| crystal | symmetry | case | method | remark | result | measured |
|---|---|---|---|---|---|---|
| W-Ir-Co compound WIr2Co | Amm2 | - | DFT (r2SCAN) | - | ρ 18.90 g/cm³; average distance from each atom to its closest neighbor 2.639 Å; lattice constant a 4.321 Å; b lattice parameter 5.441 Å; c 9.376 Å; shortest W nearest-neighbor distance 2.635 Å | - |
| Hf2TiSi2 | C2/m | - | DFT (PBEsol) | without LO-TO splitting | highest-frequency Γ mode without LO–TO splitting 506 cm⁻¹ | - |
| Pt6AgAu | P4/mmm | -1.5% biaxial strain in the (001) plane | PET-OMat-S (machine-learned potential) | - | average volume per atom 16 A^3/atom | - |
| TaMoSi3C5 | P3m1 | - | PET-MAD-S 1.6 (machine-learned potential) | - | E_f 0.0 eV atom⁻¹ | - |
| Pb5SnS5Se | Pm | -1% uniaxial strain along [100] | hybrid DFT (HSE06) | - | average volume per atom 27 A^3/atom | - |
| Sc-Rh-Cd-Al compound Sc2Rh4CdAl | P4/mmm | - | rSCAN | - | electronic DOS in a window of about ±0.2 eV centered on the Fermi energy 0.311 states/eV per atom | - |
| strontium cadmium hydride Sr2CdH6 | P-3m1 | on the lattice of Sr2MgH6 | DFT (PBEsol) | - | CBM effective mass 0.34 m_e | - |
| Cd5ZnS3Se3 | P3m1 | - | SevenNet-l3i5 (machine-learned potential) | - | E_f -0.6 eV atom⁻¹ | - |
| cesium potassium selenide CsKSe | P4/nmm | - | DFT (r2SCAN) | - | average volume per atom 40 A^3/atom | - |
| Ti4SnSiC2 | P-6m2 | -1% uniaxial strain along [11-20] | DFT (PBEsol) | - | electronic DOS in a window of about ±0.2 eV centered on the Fermi energy 0.398 states/eV per atom; strain energy per atom 1.074 meV/atom; applied uniaxial stress (σ > 0 for tension) -2.553 GPa | - |
| Sn2SiSe3S | Cc | - | DFT (LDA) | - | CBM effective mass 0.44 m_e | - |
| L12 Fe3Ga | - | -0.75% uniaxial strain along [111] | DFT (PBEsol) | - | average volume per atom 12 A^3/atom | unstrained Fe3Ga (Pm-3m): volume = 12.45 Å³/atom (diffraction) |
| Ru2NiAgAl6 | Amm2 | - | DFT (LDA) | doubtful: it includes the strain energy of another functional's geometry | E_f -0.5 eV atom⁻¹ | - |
| C18H10F2N2O4 | P-1 | at 2 GPa | rVV10 | - | average volume per atom 9 A^3/atom | C18H10F2N2O4 (P-1) at ambient pressure: volume = 10.92 Å³/atom (293 K, diffraction) |
| palladium nickel silicide PdNi2Si2 | I4/mmm | - | DFT (r2SCAN) | - | ρ 7.166 g/cm³; average distance from each atom to its closest neighbor 2.368 Å; lattice constant a 3.594 Å; c 10.04 Å; mean bond length between the Pd site and its 8 nearest neighbours 2.783 Å | - |
| Hf-Pb compound Hf5Pb | Cmmm | - | HSEsol | - | theoretical band gap E_g 0.0 eV | - |